DFT results

[WC] N5Ta2TiV2 (space group P3m1, No. 156): density of states within about 0.2 eV of the Fermi level = 0.325 states/eV per atom
[HSE06] CrCl3 (chromium(III) chloride) (space group R-3c, No. 167), cell parameters taken from MoCl3: theoretical band gap = 2.91 eV; vs observed: unstrained CrCl3 (phase not stated): band gap = 3.0 eV (bulk)
[GGA-PBEsol] BiEu2Sb2 (space group Immm, No. 71): bulk modulus = 48 GPa
[r²SCAN] La2N2Ni (space group I4/mmm, No. 139): density of states within about 0.2 eV of the Fermi level = 0.230 states/eV per atom
[r²SCAN] Ba2SSeTe2 (space group P1, No. 1), under biaxial strain of -2.4% in the (001) plane: lowest optical phonon at the zone centre (negative if imaginary) = 32.69 cm⁻¹
[r²SCAN] AlCuMo (space group I4mm, No. 107): resistivity times mean free path, ρλ (in the basal plane) = 9.773 10⁻¹⁶ Ω m², resistivity times mean free path, ρλ (along c) = 16.48 10⁻¹⁶ Ω m²
[rVV10] AlCl6Lu (space group C2, No. 5) (remark: doubtful): hole mass (harmonic mean over directions) = 1.725 m_e
[GGA-PBEsol] MoAs2 (molybdenum diarsenide) (space group C2/m, No. 12), at 20 gigapascals: volume = 15.0 Å³/atom; vs observed: MoAs2 (C2) at ambient pressure: volume = 16.77 Å³/atom (diffraction)
[r2SCAN-L] gamma-TiCu (space group P4/nmm), -1.5% biaxial strain in the (110) plane: volume = 14.0 Å³/atom; vs observed: unstrained TiCu (P4/nmm): volume = 14.22 Å³/atom (diffraction)
[r²SCAN] LuNi2Sb2Y (space group P-4m2, No. 115), superlattice period 1 + 1: hole mass (harmonic mean over directions) = 0.217 m_e
[HSE06] TaW5 (space group Cmmm, No. 65), at 3 gigapascals (remark: without LO-TO splitting): highest zone-center phonon frequency = 233 cm-1
[TASK] MgRh3B (space group P63/mmc): density of states within about 0.2 eV of the Fermi level = 0.733 states/eV per atom
[GGA-PBEsol] ordered ZnSe0.5Te0.5 (space group Pmc21, No. 26): formation energy = -0.51 eV/atom
[HISS] Pb3S3Se2Sn2 (space group R-3m, No. 166): theoretical band gap = 0.44 eV
[GGA-PBEsol] As7Ga2In5 (space group I-4m2, No. 119): bulk modulus = 59 GPa
[SevenNet-l3i5 (machine-learned potential)] B2GaP2Sb (space group P3m1, No. 156): shear modulus (Hill average) = 54.98 GPa, Young's modulus (Hill average) = 136.6 GPa, elastic constant C11 = 147.1 GPa, elastic constant C12 = 46.97 GPa, elastic constant C13 = 47.41 GPa, elastic constant C33 = 232.6 GPa
[rSCAN] HfPdSi2Ta (space group Cm, No. 8): density of states within about 0.4 eV of the Fermi level = 0.319 states/eV per atom
[TPSS] Pt3Ta4 (space group P6/mmm, No. 191): density of states within about 0.2 eV of the Fermi level = 0.572 states/eV per atom
[r²SCAN] CaCs2S2 (space group Ibam, No. 72), cell parameters taken from Cs2CaSe2: lowest optical phonon at the zone centre (negative if imaginary) = 17.56 cm⁻¹, mean electronic relative permittivity = 3.158, long-wavelength refractive index (mean over directions) = 1.777
[vdW-DF-C09] half-Heusler ScPdSb (space group F-43m), +1% biaxial strain in the (001) plane: volume = 21.2 Å³/atom
[TASK] Al2AsB3N4 (space group Imm2, No. 44), cell parameters taken from Al2B3N4P: theoretical smallest direct gap = 0.928 eV
[HSEsol] CGe4Pb (space group P3m1, No. 156): lowest optical phonon at the zone centre (negative if imaginary) = 30.93 cm⁻¹
[r2SCAN+D3(BJ)] body-centered cubic molybdenum, under biaxial strain of -1.6% in the (110) plane: volume = 15.1 Å³/atom; vs observed: unstrained Mo (Im-3m): volume = 15.59 Å³/atom (diffraction)
[GGA-PBEsol] B5N4Sb (space group I-4, No. 82): volume = 7.9 Å³/atom